Calculated properties

DFT-PBEsol predicts that Ti4AlN3 (P63/mmc) (+2.4% biaxial strain in the (0001) plane) has a volume of 11.4 Å³ per atom. Experiment gives unstrained Ti4AlN3 (P63/mmc) a volume of 11.33 Å³/atom (diffraction).